First-principles data

tetragonal Al1 Cu1 Ni6 in P4/mmm (+5.4% shear, axes [001] and [110]) was studied in r2SCAN, where its density of states N(E) averaged over approximately EF ± 0.2 eV equals 0.824 states/eV per atom, its spin polarization ratio near the Fermi energy equals -54.33 % and its maximum spin magnetic moment on a single atom equals 0.570 μ_B.

Within r2SCAN, monoclinic Al1 Cu3 In2 O6 in C2/m (remark: doubtful) is found to have a harmonic mean of the directional hole effective masses of 3.348 m₀.

An atomically thin sheet of Mo1 S2 Se2 Sn1 was studied in r2SCAN, where its workfunction equals 5.55 eV.

Within PBEsol, PdMnSb in I-4m2 (remark: not the ground state) is found to have a V/N of 19.5 Å3/atom. Experiment gives PdMnSb (F-43m) a volume of 20.16 Å³/atom (diffraction).

Within PBEsol, Ta2O5 in Pbam is found to have a V/N of 17.4 Å3/atom. As measured, Ta2O5 (Pmmm) has a volume of 12.73 Å³/atom (diffraction).

Sb2Te3 in R-3m was studied in vdW-DF-cx, where its V/N equals 32.9 Å3/atom. Experiment gives it a volume of 31.24 Å³/atom (diffraction).

Within MACE-MPA-0 (machine-learned potential), BiAs in R3m (remark: doubtful: it relaxed to a cell whose proportions differ from the given one's by over 8%; without LO-TO splitting) is found to have a highest optical phonon frequency at Γ of 158 cm⁻¹.

Zn2SSe in P-4m2 (+1% biaxial strain in the (001) plane) was studied in PBE, where its V/N equals 22.0 Å3/atom.

Within PBEsol, c-BP (biaxially strained by -3% in the (111) plane) is found to have a static εr of 9.6. In experiments on unstrained BP (zincblende, F-43m), the static permittivity is 11 (300 K).

A sheet of MoSe2 (+2% uniaxial strain in its plane, at right angles to a shortest lattice vector) was studied in SCAN, where its valence band maximum below the vacuum level equals 5.60 eV.

Within PBEsol, trigonal ordered In0.25Al0.75N in P3m1 (under 15 GPa) is found to have a V/N of 10.8 Å3/atom.

tetragonal Ba2 Nb1 O6 Sc1 in P4/mmm (-0.5% [110] uniaxial strain) was studied in SevenNet-0 (machine-learned potential), where its strain-induced change in total energy equals 0.245 meV per atom and its axial stress under uniaxial loading (tensile positive) equals -1.075 GPa.

Within LDA, 3C-GaP (-1% [110] uniaxial strain) is found to have a CBM effective mass of 0.30 m₀. Experiment gives unstrained GaP (zincblende, F-43m) an electron mass of 0.35 m_e (X minimum).

Within SCAN, trigonal ordered Ga0.5Al0.5As in P3m1 (P3m1-ordered, unlike-pair fraction 50%) (remark: doubtful: it includes the strain energy of another functional's geometry) is found to have a configurational energy relative to the ordered P3m1 structure containing 17% unlike pairs of 1.523 meV per atom.

Within PBE, trigonal Br1 Pb2 Sb1 in P3m1 is found to have a CBM effective mass of 0.38 m₀.

CuAu-ordered GaP0.5As0.5 was studied in PBEsol, where its B0 equals 77 GPa.

Within r2SCAN, orthorhombic ordered CsPbCl0.5Br2.5 in Fmm2 is found to have a ΔHf of -1.65 eV per atom.

Within r2SCAN+rVV10, an atomically thin sheet of Ge1 Se1 (-1.5% in-plane biaxial strain) is found to have a calculated E_gap of 0.77 eV.

Within vdW-DF, an atomically thin sheet of Ir1 O2 (+0.5% in-plane biaxial strain) is found to have a density of states N(E) averaged over approximately EF ± 0.2 eV of 0.912 states/eV per atom, a strain-induced change in total energy of 1.008 meV per atom and an average in-plane stress σ2D (+ tensile, − compressive) of 0.939 N/m.

Within SevenNet-l3i5 (machine-learned potential), Sr5Hg4Al in P4/mmm is found to have an elastic stiffness constant C44 of 16.54 GPa.

Within PET-OMat-S (machine-learned potential), rhombohedral ordered In0.5Ga0.5N in R3m is found to have a V/N of 13.9 Å3/atom.

tetragonal ZrOS in P4/nmm (-1.5% biaxial strain in the (001) plane) was studied in PBE, where its perpendicular strain ε⊥ along the (001) normal equals 1.206 %.

LaGe2TaO8 in I-4m2 was studied in revPBE, where its V/N equals 13.3 Å3/atom.

orthorhombic NiGe in Pnma (+1.12% shear strain between [001] and [010]) was studied in PBE, where its average nearest-neighbor distance ⟨dNN⟩ equals 2.356 angstrom, its shortest Ni–X distance (X in the first shell) equals 2.356 angstrom and its longest center-to-vertex distance in the Ni coordination polyhedron equals 2.846 angstrom.